First-principles data

According to r²SCAN+rVV10, monoclinic gallium bismuth phosphide Ga5BiP4 (P21, No. 4) has a volume of 21.9 Å³ per atom.

According to r2SCAN meta-GGA, monoclinic potassium copper antimonide K4CuSb3 (P21, No. 4) has a volume of 36.9 Å³ per atom.

According to r²SCANh, monoclinic NbFeCaSrO6 (C2/c, No. 15) has a volume of 12.1 Å³ per atom.

According to r²SCAN+U, orthorhombic SnIn3Fe3CoO12 (Cmc21, No. 36) has a volume of 11.8 Å³ per atom.

According to r²SCAN+rVV10, orthorhombic CoMnAsF (Pmmn, No. 59) has a volume of 15.0 Å³ per atom.

According to r2SCAN meta-GGA, AgPdNbO4 (Imma) has a volume of 13.6 Å³ per atom.

At the r2SCAN meta-GGA level, triclinic PtCa2GeP4 (P-1, No. 2) shows a volume of 21.2 Å³ per atom.

At the r²SCAN+U+rVV10 level, orthorhombic copper vanadium molybdenum iodide CuVMoI6 (Fdd2, No. 43) shows a volume of 34.8 Å³ per atom.

At the r2SCAN meta-GGA level, HfTa2Sn3 (P212121) shows a volume of 20.7 Å³ per atom.

According to r²SCAN+U, tetragonal copper beryllium oxide Cu2BeO3 (P-4m2, No. 115) has a volume of 9.1 Å³ per atom.

According to r2SCAN meta-GGA, K3Sr5Nb4V4O24 (C2) has a volume of 12.2 Å³ per atom.

At the r²SCAN+U level, monoclinic chromium osmium oxide CrOsO4 (P2/c, No. 13) shows a volume of 10.3 Å³ per atom.

At the r2SCAN meta-GGA level, orthorhombic cesium mercury sulfide Cs2Hg2S3 (Amm2, No. 38) shows a volume of 40.0 Å³ per atom.

At the r2SCAN meta-GGA level, monoclinic magnesium tantalum oxide MgTa2O4 (Pm, No. 6) (spin polarization neglected) shows a volume of 11.9 Å³ per atom.

According to r2SCAN meta-GGA, rhombohedral intermetallic Th2TcCo3 (R-3m, No. 166) (spin polarization neglected) has a volume of 16.5 Å³ per atom.

At the r2SCAN meta-GGA level, Li3BaHoO4 (Pnma) shows a volume of 12.7 Å³ per atom.

According to r2SCAN meta-GGA, BaGe (Cmcm) (no spin) has a volume of 33.1 Å³ per atom. In the lab, BaGe (Cmcm) shows a volume of 32.45 Å³/atom (diffraction).

According to r²SCAN+U+rVV10, Ni3SnO5 (P-1) has a volume of 10.1 Å³ per atom.

According to r2SCAN meta-GGA, tetragonal intermetallic Co4Zn5 (I4/mmm, No. 139) has a volume of 12.4 Å³ per atom.

At the r²SCAN+rVV10 level, tetragonal Cs3AsF7 (P4/mbm, No. 127) shows a volume of 19.8 Å³ per atom.

According to r2SCAN meta-GGA, rhombohedral zinc molybdenum nitride Zn3Mo2N4 (R-3m, No. 166) has a volume of 11.3 Å³ per atom.

According to r2SCAN meta-GGA, trigonal intermetallic Y3MgSn2 (P-31m, No. 162) has a volume of 28.3 Å³ per atom.

At the r2SCAN meta-GGA level, tetragonal intermetallic FeCoAg2 (P4mm, No. 99) shows a volume of 14.4 Å³ per atom.

At the r2SCAN meta-GGA level, orthorhombic zirconium germanide ZrGe7 (Cmcm, No. 63) shows a volume of 21.2 Å³ per atom.